Simulation summary

Experiment gives SrGeO3 (cubic perovskite, Pm-3m) at ambient pressure a band gap of 2.8 eV. With vdW-DF-cx, we obtain for SrGeO3 (space group Pm-3m) (at 10 GPa) a calculated electronic band gap of 0.2 eV.

With r2SCAN50, we obtain for LiTaIrAl (space group F-43m, No. 216) a calculated electronic band gap of 3.2 eV.

With HSE06 hybrid DFT, we obtain for LaCd2HgSi (space group I4mm, No. 107) a calculated electronic band gap of 0.0 eV.

Measurements on N2 (Pa-3) find an optical gap of 8.5 eV (film, 6 K, VUV absorption). With r2SCAN+D3(BJ), we obtain for N (space group Cmcm, No. 63) (uniaxially strained by +3% along [010]) a calculated electronic band gap of 7.6 eV.

Calculations on Rb2NaTeH (space group P4/mmm, No. 123) with HSE12s yield a calculated electronic band gap of 1.8 eV.

With DD-r2SCANH, we obtain for Zn4TaPN6 (space group Cm, No. 8) a calculated electronic band gap of 4.1 eV.

With HSE06 hybrid DFT, we obtain for CdGeN2 (space group I-42d, No. 122) a calculated electronic band gap of 2.0 eV.

In experiments on unstrained GeO2 (rutile, P42/mnm), the band gap is 4.68 eV (10 K, optical absorption). With DFT (PBEsol), we obtain for alpha-PbO2-type GeO2 (shear strain of +3.6% between the [001] and [010] directions) a calculated electronic band gap of 1.9 eV.

Calculations on VZrCN (space group R-3m, No. 166) (using the VTiCN cell parameters) with HSE06 hybrid DFT yield a calculated electronic band gap of 0.0 eV.

Calculations on MgZnTe2 (space group Pmc2_1, No. 26) (-2.4% equibiaxial strain in (100)) with DFT-LDA yield a calculated electronic band gap of 1.4 eV.

With revTPSS, we obtain for AlSn3Cu2 (space group Fmm2, No. 42) (uniaxially strained by -1.2% along [010]) a calculated electronic band gap of 0.0 eV.

With GFN1-xTB (tight binding), we obtain for CSi3Ge4 (space group P3m1, No. 156) a calculated electronic band gap of 0.0 eV.

With DFT-LDA, we obtain for CsRbCaCl4 (space group I4mm, No. 107) (-2.4% equibiaxial strain in (001)) a calculated electronic band gap of 5.1 eV.

With DD-RSH-CAM, we obtain for Cd3ZnSe4 (space group R3m, No. 160) a calculated electronic band gap of 2.1 eV.

With HSE06+D3(BJ), we obtain for AgAuS (space group P2_1/m, No. 11) (-2% equibiaxial strain in (100)) a calculated electronic band gap of 0.6 eV.

Experiment gives ZrIrSb (F-43m) an optical gap of 1.9 eV (diffuse reflectance). With HSE03, we obtain for half-Heusler ZrIrSb a calculated electronic band gap of 1.9 eV.

When unstrained MoB (β, Cmcm) is measured, the band gap is 0 eV (metallic, no gap). With DFT (PBEsol), we obtain for beta-MoB (space group Cmcm) (-0.8% biaxial strain in the (001) plane) a calculated electronic band gap of 0.0 eV.

As measured, unstrained Ta2Se (P4/nmm) has a band gap of 0 eV (a metal, no gap). With rVV10, we obtain for Ta2Se (space group P4/nmm, No. 129) (+2.4% strain along [100], no Poisson relaxation) a calculated electronic band gap of 0.0 eV.

Calculations on Zr2Nb5 (space group R-3m, No. 166) with AM05 yield a calculated electronic band gap of 0.0 eV.

With HSE06 hybrid DFT, we obtain for Ag4CuAl5 (space group P4/mmm, No. 123) (using the Ru4CuAl5 cell parameters) a calculated electronic band gap of 0.0 eV.

Calculations on TiPdGe (space group F-43m, No. 216) (+1.5% (110) biaxial strain, out-of-plane dimension fixed) with r2SCAN meta-GGA yield a calculated electronic band gap of 0.7 eV.

With DFT (PBEsol), we obtain for CaPdSiN (space group P4/nmm, No. 129) a calculated electronic band gap of 0.0 eV.

Calculations on MgCdSe2 (space group R3m) (-3.6% uniaxial strain along [0001]) with HSE06 hybrid DFT yield a calculated electronic band gap of 2.3 eV.

In experiments on unstrained HfSiO4 (amorphous), the band gap is 6.0 eV. With HSE06 hybrid DFT, we obtain for zircon-type HfSiO4 (+3% equibiaxial strain in (001)) a calculated electronic band gap of 6.9 eV.